Computed values

Crystal; Symmetry; Case; Method; Remark; Computed Eg^dir [eV]; measured
In3AlO6; R3; +0.5% biaxial strain in the (11-20) plane; revTPSS; -; 1.863; -
trigonal SnSi2; P3m1; -; LAK; -; 0.545; -
alpha-NaVO3; C2/c; biaxially strained by +2% in the (001) plane, cell otherwise fixed; GGA-PBE; -; 3.193; unstrained NaVO3 (C2/c): band gap 3.1 eV (powder, 295 K, diffuse reflectance)
Si3GeO8; R-3; +3% biaxial strain in the (0001) plane; GGA-PBEsol; -; 2.008; -
trigonal ordered Ga0.5Al0.5N; P3m1; -; PBE0@PBE; -; 4.643; -
tetragonal ordered GaP0.5As0.5; P-4m2; -; HSE; -; 2.091; GaP0.5As0.5 (alloy, F-43m): smallest direct gap 2.04 eV (polycrystal, 1e+17 carriers per cm³, 300 K, electroreflectance)
trigonal SrGeMoO6; P312; (11-20) plane strained biaxially by -1.5%; HSE06@PBE; -; 3.743; -
Al3PAs2; P3m1; -; GW (G₀W₀@PBE); -; 2.663; -
cubic ordered GaAs0.25P0.75; P-43m; -; SCAN; -; 1.532; -
monoclinic BaPI; Cc; (010) plane strained biaxially by +2.4%; GGA-PBE; -; 0.321; -
1T-HfSe2; -; -; GW (G₀W₀@PBEsol); -; 2.014; smallest direct gap 2.02 eV (1T, reflectivity)
tetragonal ordered HgCl0.5I0.5; I4mm; -; GLLB-SC; -; 3.505; -
rhombohedral ordered Ge0.75Si0.25; R3m; (0001) plane strained biaxially by -2.25%; GLLB-SC; -; 0.856; -
chalcopyrite LiGaTe2; I-42d; -; r²SCAN; -; 2.262; band gap 2.31 eV (chalcopyrite)
monoclinic Mg3CdGe4O8; Pm; -; HSE; -; 2.425; -
monoclinic ordered Sn0.0625Ge0.1875Si0.75; Cm; biaxially strained by +2.4% in the (100) plane, cell otherwise fixed; GFN1-xTB (tight binding); -; 0.455; -
pyrite-type SiO2; -; at a pressure of 8 GPa; GGA-PBE; -; 4.398; SiO2 (P42/mnm) at ambient pressure: optical gap 8.75 eV (single crystal, 290 K, optical absorption threshold)
cubic Sr2GaTaO6; Fm-3m; (110) plane strained biaxially by +3%; RPBE; -; 3.764; -
hexagonal ordered InSe0.5S0.5; P-6m2; -; GW (G₀W₀@PBE); doubtful: differences from other cells or methods may come from unequal k-meshes, smearings or other settings; 1.083; -
trigonal Sn3S2Se4; P3m1; +1.5% strain applied along the [1-100] axis; HSE06@PBE; -; 1.650; -
orthorhombic KO3Cl; Pnma; sheared by +6.75% between the [001] and [100] axes; r²SCAN; -; 6.126; unstrained KO3Cl (P21/m): band gap 8.0 eV (reflection and photoemission yield spectra)
orthorhombic ordered W0.25Mo0.75Se2; Pmm2; -; LDA; -; 1.154; -
rhombohedral AlInO3; R3c; (0001) plane strained biaxially by +0.8%; AM05; -; 2.343; -
cubic K4SnS4; P-43m; (001) plane strained biaxially by -1.5%; PBE0@PBE; -; 3.633; -